{"formula": "hcp Ru", "sg": "P63/mmc", "measured": "density 12.3 g/cm³ (hcp, 300 K), cohesive energy 642.7 kJ/mol, or 6.661 eV per atom (atomisation enthalpy at 298 K)", "xc": "r²SCAN", "crystallographic density Dx [g cm⁻³]": 12.44, "decomposition energy (negative if stable) [meV atom⁻¹]": 1, "cohesive energy of the solid [eV per atom]": 6.30, "DOS at the Fermi level [per eV per atom]": 0.77}
{"formula": "monoclinic NaGdMnTiO6", "sg": "Pc", "xc": "HSE", "calculated smallest direct band-gap energy Eg,dir [eV]": 3.18, "calculated fundamental gap including spin–orbit effects [eV]": 3.14}
{"formula": "Sr4Ga11Ge12", "sg": "Pm-3n", "xc": "r²SCAN", "frequency of the lowest-lying optical mode [cm-1]": 23, "highest Γ-point phonon frequency without LO–TO splitting [cm-1]": 249, "ν(Sr) for oscillation in unison with its own images [cm-1]": 59}
{"formula": "AlSi7C8", "sg": "F-43m", "case": "(331) surface", "xc": "r²SCAN", "E_surf [J m-2]": 2.90}
{"formula": "triclinic Sc4Ti3O12", "sg": "P-1", "xc": "Boltzmann equation in r2SCAN", "fractional contribution of intermode tunnelling to κph at room temperature from the phonon Boltzmann equation in r2SCAN [%]": 36.63, "highest-to-lowest directional ratio of lattice thermal conductivity κl at room temperature obtained by solving the BTE with r2SCAN force constants": 1.35, "r2SCAN BTE phonon thermal conductivity κph in the direction of poorest heat conduction at room temperature [W/m·K]": 2.84, "mean fractional phonon linewidth at room temperature from r²SCAN Boltzmann transport calculations [%]": 3.81, "average lattice thermal conductivity at room temperature (r2SCAN) [W/m·K]": 3.3}
{"formula": "orthorhombic HgV2O6", "sg": "Pbca", "xc": "a fit to the RPA's screening (on r2SCAN's bands)", "range-separation parameter [Å⁻¹]": 1.40}
{"formula": "BiHg2TaO3F3", "sg": "Pc", "xc": "r2SCAN+rVV10", "crystallographic density Dx [g cm⁻³]": 9.83, "decomposition energy (negative if stable) [meV atom⁻¹]": 52, "cohesive energy of the solid [eV per atom]": 4.53, "DOS at the Fermi level [per eV per atom]": 0.05}
{"formula": "hexagonal Pr6OsTe2", "sg": "P-62m", "xc": "isotropic Eliashberg theory in r2SCAN", "superconducting Tc within the isotropic approximation to Eliashberg theory [K]": 2.0}
{"formula": "cubic IrSbTe", "sg": "P2_13", "xc": "r2SCAN with the gap of HSE06, with independent particles", "365 nm k value of the film": 2.82, "365 nm refractive index (RI) of the film": 4.28}
{"formula": "Sc2NbC3", "sg": "Immm", "case": "(130) surface", "xc": "r²SCAN", "E_surf [J m-2]": 1.51}
{"formula": "Hf6Fe16Ga7", "sg": "I4/mmm", "xc": "r²SCAN", "remark": "the magnetic order is undecided", "largest atom-resolved magnetic moment [μ_B]": 2.74, "saturation magnetic polarisation Js [T]": 0.00, "magnitude of the spin polarisation P at the Fermi energy [%]": 0.00, "ferromagnetic stabilization energy relative to the lowest competing magnetic order [meV per magnetic atom]": -2}
{"formula": "tetragonal MgGa2Te4", "sg": "I-4", "xc": "r2SCAN+rVV10", "mean atomic volume [A^3/atom]": 31.9}
{"formula": "CdI2-type TiCl2", "sg": "P-3m1", "xc": "HSE06+D3", "mean atomic volume [A^3/atom]": 21.5}
{"formula": "L21 Co2FeSi", "xc": "r²SCAN", "mean atomic volume [A^3/atom]": 11.0}
{"formula": "rhombohedral BaNi4O8", "sg": "R-3m", "case": "gap: own, wavelength: 365, period: 100, width: 30, height: 150", "xc": "r2SCAN+U, with independent particles", "365 nm refractive index (RI) of the film": 2.04, "365 nm k value of the film": 1.62}
{"formula": "cubic ZnSe", "xc": "DD-r2SCANH with spin-orbit coupling", "bandgap difference (lowest direct − fundamental, DD-r2SCANH) [eV]": 0.00}
{"formula": "trigonal KNa3Li4(O2)4", "sg": "P-3m1", "case": "(10-13) slab", "xc": "r²SCAN", "E_surf [J m-2]": 0.72}
{"formula": "triclinic Dy4Mg2ZrGeO12", "sg": "P-1", "xc": "r²SCAN", "modulus of rigidity [GPa]": 89, "Young's modulus of elasticity [GPa]": 227}
{"formula": "monoclinic LaSbSiO6", "sg": "P2_1/c", "xc": "HSE", "calculated band gap [eV]": 4.72}
{"formula": "pyrochlore-type In2Si2O7", "measured": "In2Si2O7 (C2/m): volume 11.89 Å³/atom (300 K, diffraction)", "xc": "r²SCAN", "mean atomic volume [A^3/atom]": 9.5}
{"formula": "tetragonal ZnAl2SnSb4", "sg": "P-42m", "xc": "r²SCAN", "crystallographic density Dx [g cm⁻³]": 4.94, "decomposition energy (negative if stable) [meV atom⁻¹]": 5, "cohesive energy of the solid [eV per atom]": 2.93}
{"formula": "SrB2O4", "sg": "R-3c", "xc": "r2SCAN+rVV10", "static relative permittivity": 6.8}
{"formula": "Sr3Cd3Sb4", "sg": "I-43d", "xc": "r2SCANh", "total magnetic moment per atom [μB/atom]": 0.00}
{"formula": "orthorhombic AgAu4I4Br", "sg": "I2_12_12_1", "xc": "HSEsol", "formation energy from the elements [eV per atom]": -0.12}
{"formula": "cubic Cu3GaTiSe4", "sg": "P-43m", "xc": "HSE", "calculated smallest direct band-gap energy Eg,dir [eV]": 2.31, "crystallographic density Dx [g cm⁻³]": 4.88, "decomposition energy (negative if stable) [meV atom⁻¹]": 120}
{"formula": "orthorhombic NaAlSn3", "sg": "Pnma", "xc": "HSE06+D3", "formation energy from the elements [eV per atom]": -0.09}
{"formula": "orthorhombic Rb3CuTiS4", "sg": "C222_1", "xc": "HSE", "calculated smallest direct band-gap energy Eg,dir [eV]": 3.21, "crystallographic density Dx [g cm⁻³]": 2.98, "decomposition energy (negative if stable) [meV atom⁻¹]": 41}
{"formula": "SrMg2N2", "sg": "P-3m1", "case": "(01-11) surface", "xc": "r²SCAN", "E_surf [J m-2]": 0.84}
{"formula": "tetragonal GaAl3As4", "sg": "I-42m", "xc": "Boltzmann equation in r2SCAN", "fractional contribution of intermode tunnelling to κph at room temperature from the phonon Boltzmann equation in r2SCAN [%]": 0.00, "highest-to-lowest directional ratio of lattice thermal conductivity κl at room temperature obtained by solving the BTE with r2SCAN force constants": 1.04, "r2SCAN BTE phonon thermal conductivity κph in the direction of poorest heat conduction at room temperature [W/m·K]": 46.19, "mean fractional phonon linewidth at room temperature from r²SCAN Boltzmann transport calculations [%]": 0.30, "average lattice thermal conductivity at room temperature (r2SCAN) [W/m·K]": 47.3}
{"formula": "MgCdInAsSe2", "sg": "R3m", "xc": "TASK", "calculated TASK band gap indirectness (E_dir − Eg) [eV]": 0.00}
{"formula": "monoclinic NiBe3", "sg": "P2_1/m", "xc": "r²SCAN", "crystallographic density Dx [g cm⁻³]": 4.28, "decomposition energy (negative if stable) [meV atom⁻¹]": 8, "cohesive energy of the solid [eV per atom]": 4.30, "DOS at the Fermi level [per eV per atom]": 0.26}
{"formula": "MgZrIrGa", "sg": "P-3", "xc": "r²SCAN", "mean atomic volume [A^3/atom]": 18.8}